First-principles data

We ran DFT (LDA) on the (100) facet of monoclinic Ni2Al5 (space group C2/m, No. 12) (13.3 Å thick film) and found that its DOS within ~0.2 eV of E_F is 0.395 states/eV per atom.
When a neutral vacant Na site (site 3 of 4) in tetragonal Na6AsPSe8 (space group P-4, No. 81) (supercell of 32 atoms) is calculated with DFT-PBEsol, the average outward relaxation of the first-neighbor shell around the defect is -0.013 Å and the largest displacement magnitude among host-lattice atoms is 0.464 Å.
We ran vdW-DF-cx on a neutral vacant Ta site in orthorhombic tantalum pentoxide (space group Cmmm, No. 65) (Ta-rich limit, 28-atom supercell) (remark: doubtful: it includes the strain energy of another functional's geometry) and found that its defect formation enthalpy ΔH_f is 13.4 eV.
In the lab, Mg3As2 (Pn-3m) shows a volume of 22.70 Å³/atom (diffraction). When cubic magnesium arsenide (space group Pn-3m, No. 224) is calculated with SCAN, the cell volume per atom is 23 Å3/atom.
We ran r2SCAN+D3(BJ) on a Cd-for-Ti substitution in alpha-titanium trichloride (25% Cd-doped) and found that its total magnetic moment per cell is 1.982 μB and its maximum local spin moment is 0.790 μB.
We ran DFT-PBE on triclinic GeSiS3O (space group P1, No. 1) and found that its cell volume per atom is 22 Å3/atom.
We ran DFT-PBEsol on the (001) facet of β-cobalt (20.8 Å thick film) and found that its magnetization M is 1.6 μB/atom.
We ran r2SCAN+D3(BJ) on the (110) facet of monoclinic copper diphosphide (space group P21/c, No. 14) (10.6 Å thick film) and found that its work function φ is 4.8 eV.
We ran rev-vdW-DF2 on monoclinic Hf5ZrN6 (space group C2/m, No. 12) and found that its DOS within ~0.4 eV of E_F is 0.300 states/eV per atom.
When a N-for-C substitution (next to 1 Nb and 3 Si) in trigonal NbSi2C3 (space group P3m1, No. 156) (substituted fraction x = 1/12) is calculated with DFT-PBEsol, the DOS within ~0.4 eV of E_F is 0.366 states/eV per atom.
We ran DFT (r2SCAN) on ThCu2Si2 (space group I4/mmm) and found that its cell volume per atom is 17 Å3/atom.
We ran DFT-PBEsol on SrHfZnCd3Sb4 (space group Pm) and found that its average distance from Zn to its 6 nearest neighbors is 2.828 Å and its average distance from Cd to its 6 nearest neighbors is 2.996 Å.
When Zr2SnPtS8 (space group C2/m) is calculated with optB88-vdW, the cell volume per atom is 22 Å3/atom.
We ran DFT (r2SCAN) on neutral Li at an interstitial site in tetragonal CuIn2O4 (space group I41/amd, No. 141) (supercell of 28 atoms) and found that its DOS within ~0.4 eV of E_F is 0.238 states/eV per atom, its spin polarization ratio near the Fermi energy is -97.59 %, its total magnetic moment per cell is 3 μB and its maximum local spin moment is 0.588 μB.
We ran DFT-PBEsol on orthorhombic MgZnO2 (space group Pmc21, No. 26) and found that its E_form is -2.1 eV/atom.
We ran DFT-PBE on a (100) thin film of Mn2AlSb (thickness t ≈ 10 Å (ordered-cell indices)) and found that its magnetization M is 1.3 μB/atom.
When monoclinic LiCuAg6O4 (space group C2, No. 5) is calculated with DFT-PBE, the calculated energy gap between occupied and unoccupied states is 0.044 eV.
When Sr2HfTiO6 (space group I4/m) is calculated with DFT (LDA), the E_form is -3.7 eV/atom.
We ran DFT-PBE on the (10-10) facet of hexagonal MgYTl (space group P-62m, No. 189) (13.1 Å thick film) and found that its DOS within ~0.2 eV of E_F is 0.661 states/eV per atom.
We ran DFT (LDA) on the (0001) facet of rhombohedral CoAlO3 (space group R-3, No. 148) (8.6 Å thick film) and found that its ionization potential is 6.5 eV.
We ran AM05 on a 2D form of WMoO4 and found that its E_vac − E_CBM is 5.2 eV.
When a Br-for-Cl substitution in cubic calcium chloride (space group Fm-3m, No. 225) (substituted fraction x = 1/32) is calculated with DFT (r2SCAN), the unit cell dimension a is 6.717 Å, the ⟨d⟩ from the doped site to its 4 NNs is 2.995 Å and the lattice volume change on a per-atom basis is 0.661 %.
When a neutral vacant Ge site (site 1 of 3) in monoclinic Ge3Si13 (space group Cm, No. 8) (supercell of 32 atoms) is calculated with DFT-PBE, the average outward relaxation of the first-neighbor shell around the defect is -0.288 Å and the largest displacement magnitude among host-lattice atoms is 0.412 Å.
We ran DFT-PBEsol on monoclinic MgZnSi2O6 (space group Cm, No. 8) (remark: doubtful) and found that its directional harmonic mean hole mass ⟨1/m_h*⟩⁻¹ is 1.742 m_e.